Simulation summary

rhombohedral Na$_{3}$Sn$_{2}$ClF$_{6}$ in R-3c, no. 167
functional: AM05
average volume per atom: 18.0 Å³/atom

A7 elemental antimony
functional: vdW-DF-cx
G$_{iso}$: 30.0 GPa
isotropic Young's modulus: 73.2 GPa
isotropic Poisson's ratio: 0.218
single-crystal elastic constant C11: 102 GPa
single-crystal elastic constant C12: 24.3 GPa
single-crystal elastic constant C13: 26.5 GPa
experiment: shear modulus 19 GPa, Young's modulus 80 GPa (293 K), Poisson's ratio 0.25 (α-As type), C11 101.3 GPa (single crystal, 295 K), C12 30.9 GPa (295 K, quoted from Pace et al.), C13 26.15 GPa (trigonal, single crystal)